Calculated properties

La2PTe [R-3m] by SG4 → average volume per atom 29.3 Å3/atom
Ag1 Cu1 La1 [P4/nmm], on the lattice of MgLaCu by DFT-PBEsol → ρ_0 × λ (∥ c) 21.73 10⁻¹⁶ Ω m²
Ru1 Sn1 [Pm-3m] by hybrid DFT (HSE06) → average volume per atom 16.2 Å3/atom
S2 Te2 Ti1 V1 [P-6m2] by rVV10 → B_0 41 GPa
Zn4S3Te [I-42m] by DFT (LDA) → harmonic average of the effective mass of holes over crystal directions 0.290 m₀
Li1 O4 Rb1 W1 [I-4], -3.6% uniaxial strain along [001] by r2SCAN0 → theoretical energy gap 7.71 eV
Ga2 Li2 S3 Se1 [C2], +4.5% shear strain between [001] and [010] by DFT-PBEsol → E_strain 2.905 meV/atom, shear component of the stress tensor 1.013 GPa
C2 S1 Se1 Ti4 [P-6m2] by vdW-DF2 → formation energy per atom -1.15 eV/atom
tungsten diboride (WB2) [R-3m] by MACE-MPA-0 (machine-learned potential) → average volume per atom 9.3 Å3/atom; vs experiment: WB2 (P6/mmm): volume 8.03 Å³/atom (diffraction)
N4 Ti2 W1 Zr1 [Pmm2] by hybrid DFT (HSE06) → mean density of states in a window of roughly ±0.2 eV centred on E_F 0.315 states/eV per atom
CdAlPSe [R3m] by DFT (r2SCAN) → c13 42.86 GPa, c33 142.3 GPa, c44 26.18 GPa, Poisson's ratio (Hill) 0.305, polycrystalline longitudinal elastic wave velocity v_l 5.064 km s⁻¹, transverse acoustic velocity v_T in polycrystalline form 2.681 km s⁻¹
Ag2 Ge1 Hg1 Te4 [I-4] by MACE-MPA-0 (machine-learned potential) → B_0 33 GPa
NiAs-type titanium monoselenide, -1% biaxial strain in the (11-20) plane by hybrid DFT (HSE06) → theoretical energy gap 0.00 eV
Ni1 Pt2 Ru3 [P4/mmm] by DFT (LDA) → mean density of states in a window of roughly ±0.2 eV centred on E_F 1.282 states/eV per atom
Al2 Cu1 Ni1 Ru1 [I4mm], +1.2% uniaxial strain along [110] by DFT-PBEsol → average volume per atom 12.4 Å3/atom
S4 Si1 Sr2 [P21/m] by hybrid DFT (HSE06) → formation energy per atom -1.73 eV/atom
Ga1 Sc3 Se1 Te5 [Pm] by SCAN+rVV10 (remark: doubtful: it includes the strain energy of another functional's geometry) → formation energy per atom -1.11 eV/atom
Li2AgF3 [Immm] by vdW-DF3-opt1 → theoretical smallest valence-to-conduction band gap at the same k-point 2.426 eV
Sn4SiGe5 [Imm2], -1% biaxial strain in the (010) plane by DFT (r2SCAN) → first-shell Si bond distance (max.) 2.481 Å, ε_zz (z normal to the (010) plane) 0.637 %
hafnium disulfide (HfS2) [R-3m], at 1.5 GPa by DD-r2SCANH → theoretical smallest valence-to-conduction band gap at the same k-point 2.953 eV
Cd4HgSSe4 [R3m] by hybrid DFT (HSE06) → average volume per atom 28.4 Å3/atom
Hf5 In1 [P-62m] by mBEEF → formation energy per atom -0.09 eV/atom
Au1 Br1 Ca2 O2 [R-3m], -4.5% biaxial strain in the (0001) plane by DFT-PBEsol → min. optical phonon freq. at Γ (imag. as negative) 72.19 1/cm, ε_∞ (isotropic average) 4.703, direction-averaged n(0) 2.169, linear birefringence (e-ray index minus o-ray index) -0.109
Ag1 Cu1 S4 Si1 Zn1 [I-4] by DFT-PBEsol → Debye characteristic temperature from elastic data 321.9 K
zinc selenide (ZnSe) [R3m] by DFT-PBEsol (remark: doubtful) → ε_∞ (isotropic average) 7.293, direction-averaged n(0) 2.700; vs experiment: ZnSe (phase not stated): electronic permittivity 5.9 (optical dielectric constant), refractive index 2.66 (single crystal, at 550 nm, cubic)
In2PbBr6 [R3] by rVV10 → formation energy per atom -1.00 eV/atom
C1 Mo2 Si1 [P63/mmc] by DFT-PBEsol → formation energy per atom -0.21 eV/atom
Ag1 Ba2 C1 Pd1 [P4/mmm] by DFT-PBEsol → c33 211.2 GPa, c44 13.63 GPa, direction-averaged ω_p 3.800 eV, bare in-plane plasma frequency ω_p,ab 2.890 eV, ω_p ∥ c 5.160 eV, orientationally averaged ρλ figure of merit 18.72 10⁻¹⁶ Ω m²
Au1 Cu1 Ge1 S4 Zn1 [I-4] by OFR2 → electron effective mass 0.08 m₀
Cd3 Se4 Zn1 [R3m] by DD-r2SCANH → theoretical energy gap 1.92 eV
CaC2-type barium peroxide, -1.5% uniaxial strain along [110] by hybrid DFT (HSE06) → theoretical energy gap 3.81 eV
Ge1 Sb1 Se3 [R-3] by HSE06+D3(BJ) → theoretical energy gap 0.39 eV